Computed values

## MgNiPt3S5O3 (Cm)
PBEsol results
mean atomic volume: 17 Å³ per atom

## Sr2MgMoO6 (P-1)
PBEsol results
mean atomic volume: 12 Å³ per atom
experiment: volume 12.27 Å³/atom (diffraction)

## C26H10N4 (P-1)
PET-OMat-S+D3(BJ) (machine-learned potential) results
mean atomic volume: 11 Å³ per atom
experiment: volume 12.45 Å³/atom (100 K, diffraction)

## YFeGa (P4/nmm)
PET-OMAD-S (machine-learned potential) results
mean atomic volume: 18 Å³ per atom

## Ti5WMn4 (P4/mmm), under an applied pressure of 12 GPa
MACE-MPA-0 (machine-learned potential) results
mean atomic volume: 13 Å³ per atom

## SnGeSTe (Pm), -3% [010] uniaxial strain
rev-vdW-DF2 results
mean atomic volume: 26 Å³ per atom

## LaY2RhPd2Al3 (Amm2), -1.5% [001] uniaxial strain
r2SCAN results
mean atomic volume: 20 Å³ per atom

## Eu2In6Cd (P-3m1)
r2SCAN results
mean atomic volume: 27 Å³ per atom

## Au3Ni4In2 (C2/m)
HSE06 results
mean atomic volume: 15 Å³ per atom

## Ag2HgSnS2Se2 (C2)
PET-OMat-S (machine-learned potential) results
mean atomic volume: 27 Å³ per atom

## chalcostibite CuSbS2 (Pnma), under an applied pressure of 1.5 GPa
MACE-MPA-0 (machine-learned potential) results
mean atomic volume: 21 Å³ per atom
experiment: CuSbS2 (Pnma) at ambient pressure: volume 20.70 Å³/atom (diffraction)

## LiNbO3-type ZnPbO3
r2SCAN+rVV10 results
mean atomic volume: 12 Å³ per atom

## Rh3Al3Si (R-3m)
PBEsol results
mean atomic volume: 14 Å³ per atom

## bcc Sn (Im-3m)
GFN1-xTB (tight binding) results
mean atomic volume: 20 Å³ per atom
experiment: Sn (I41/amd): volume 27.05 Å³/atom (diffraction)

## FeCo2PtN (P4/mmm)
MACE-MPA-0 (machine-learned potential) results
mean atomic volume: 11 Å³ per atom

## LiSc2OsO6 (P21/c)
PBEsol results
mean atomic volume: 10 Å³ per atom

## Rb4RuO4 (C2/m)
PBEsol results
mean atomic volume: 21 Å³ per atom

## Nb4W2Mo3 (P-3m1)
r2SCAN results
mean atomic volume: 17 Å³ per atom

## Co4PtNi (P-6m2)
EAM (force field) results
mean atomic volume: 12 Å³ per atom

## TaGe2 (P4/nmm)
optB86b-vdW results
mean atomic volume: 17 Å³ per atom
experiment: TaGe2 (P6222): volume 15.79 Å³/atom (diffraction)

## C5H5NO3S (P2_1/c), under an applied pressure of 4 GPa
r2SCAN+D3(BJ) results
mean atomic volume: 8 Å³ per atom
experiment: C5H5NO3S (P21/c) at ambient pressure: volume 10.26 Å³/atom (298 K, diffraction)

## TiAg (R-3m)
r2SCAN results
mean atomic volume: 17 Å³ per atom
experiment: TiAg (P4/mmm): volume 17.17 Å³/atom (diffraction)

## ScCr4C4 (I4/m), +0.5% uniaxial strain along [110]
PET-OMat-S (machine-learned potential) results
mean atomic volume: 10 Å³ per atom

## Ga4BP5 (R3m), at 6 GPa
PET-OMat-S (machine-learned potential) results
mean atomic volume: 18 Å³ per atom

## SrSi4O9 (P-6c2)
SevenNet-l3i5 (machine-learned potential) results
mean atomic volume: 12 Å³ per atom

## GeSe (P6_3/mmc), under biaxial strain of -1.2% in the (10-10) plane
MACE-MPA-0 (machine-learned potential) results
mean atomic volume: 23 Å³ per atom
experiment: unstrained GeSe (Pnma): volume 22.57 Å³/atom (diffraction)

## NbOBrI2 (C2/m)
r2SCAN+D3(BJ) results
mean atomic volume: 29 Å³ per atom

## PbSi5 (Fmm2), -3% [100] uniaxial strain
SevenNet-0 (machine-learned potential) results
remark: doubtful: it relaxed to a cell whose proportions differ from the given one's by over 8%
mean atomic volume: 25 Å³ per atom

## Y2GdScS6 (C2/m)
PBEsol results
mean atomic volume: 21 Å³ per atom

## Ca2Au5Al2 (P4/mmm), under biaxial strain of +0.5% in the (100) plane
PBEsol results
mean atomic volume: 20 Å³ per atom

## HgPbS2 (P-4m2)
PBEsol results
mean atomic volume: 30 Å³ per atom

## fcc Co
CHGNet 0.3.0 (machine-learned potential) results
mean atomic volume: 11 Å³ per atom
experiment: volume 11.13 Å³/atom (diffraction)